We ran HSE03 on ZrTiNi in P4/nmm (on the lattice of ZrTiPd) and found that its DOS near E_F (about ±0.2 eV) is 0.829 states/eV per atom.

When LuRuIn5 in P4/mmm is calculated with HSE06 hybrid DFT, the heat of formation is -0.33 eV atom⁻¹.

When ZrTaSi in I4/mmm is calculated with r2SCAN+D3(BJ)-ATM, the DOS near E_F (about ±0.4 eV) is 0.468 states/eV per atom.

When Ag8SF6 in R-3 (+1.5% biaxial strain parallel to (10-10)) is calculated with DFT (PBEsol), the strain energy is 0.700 meV per atom and the ⟨σ_∥⟩ (tension positive) is 0.463 GPa.

We ran PET-OMat-S (machine-learned potential) on CaLaGaSi in Amm2 and found that its V/N is 26.2 Å³ per atom.

We ran r2SCAN meta-GGA on NbMoCN in R3m and found that its V/N is 10.8 Å³ per atom.

We ran r2SCAN+D3(BJ) on Cd6HfO8 in Fm-3m (remark: doubtful) and found that its one-third of the trace of the high-frequency dielectric tensor is 4.946 and its directionally averaged long-wavelength refractive index is 2.224.

We ran PET-OMAD-S (machine-learned potential) on SrCaAuP in F-43m (remark: without LO-TO splitting) and found that its top zone-centre optical mode is 169 cm-1.

When ZnSiN2 in I-42d (+3% biaxial strain in the (110) plane, other dimensions held) is calculated with PET-MAD-S 1.6 (machine-learned potential), the lowest zone-center optical phonon frequency (negative if imaginary) is 172.5 cm-1.

We ran DFT (PBEsol) on KGeP in P3m1 and found that its heat of formation is -0.30 eV atom⁻¹.

When CaNiC in P42/mmc is calculated with HSE12s, the bulk modulus B_0 is 102 GPa.

We ran r2SCAN+SOC on InGa5P3Sb3 in P3m1 and found that its heat of formation is -0.24 eV atom⁻¹.

When K2InCoO4 in Cm is calculated with DFT (PBEsol), the V/N is 18.5 Å³ per atom.

When KH2SI in Pmma is calculated with DFT (PBEsol), the m_h* (harmonic average over directions) is 1.065 m0, the arithmetic mean of the Voigt and Reuss shear moduli is 3.59 GPa, the VRH Young's modulus is 9.60 GPa, the Poisson's ratio (Hill) is 0.338 and the polycrystalline longitudinal sound velocity is 2.526 km/s.

When Sc2In2AlN5 in R3m is calculated with r2SCAN meta-GGA, the heat of formation is -1.04 eV atom⁻¹.

When α-Sr2VO4 in I4/mmm is calculated with SevenNet-l3i5 (machine-learned potential), the V/N is 14.0 Å³ per atom. Experiment gives it a volume of 13.22 Å³/atom (diffraction).

We ran DFT (PBEsol) on wurtzite SiGe in P63mc (+3.6% shear strain between [11-20] and [0001]) and found that its lowest zone-center optical phonon frequency (negative if imaginary) is 65.82 cm-1.

When MoRu3Co2 in P-6m2 is calculated with DFT (PBEsol), the bulk modulus B_0 is 290 GPa.

We ran HSE06 hybrid DFT on Ca3SrNb2O9 in P-3m1 and found that its highest zone-center phonon frequency of the computed cell is 904.1 cm-1.

We ran DFT (PBEsol) on ScCuO2 in C2/m (remark: doubtful: it relaxed to a cell whose proportions differ from the given one's by over 8%) and found that its V/N is 12.5 Å³ per atom. Experiment gives ScCuO2 (P63/mmc) a volume of 12.77 Å³/atom (50 K, diffraction).

When RuPdGaAl in F-43m is calculated with DFT-LDA, the DOS near E_F (about ±0.2 eV) is 0.371 states/eV per atom and the average band velocity magnitude at E_F is 4.952 10⁵ m/s.

We ran HSE06 hybrid DFT on V2WTi in Fm-3m (at 3 GPa) and found that its DOS near E_F (about ±0.2 eV) is 1.316 states/eV per atom and its average band velocity magnitude at E_F is 4.656 10⁵ m/s.

We ran DFT (PBEsol) on Pt2Pd in I4/mmm and found that its V/N is 14.8 Å³ per atom.

We ran BEEF-vdW on β-molybdenum trioxide and found that its heat of formation is -1.98 eV atom⁻¹. When MoO3 (Pnma) is measured, the formation enthalpy is -756.1 kJ/mol (298 K).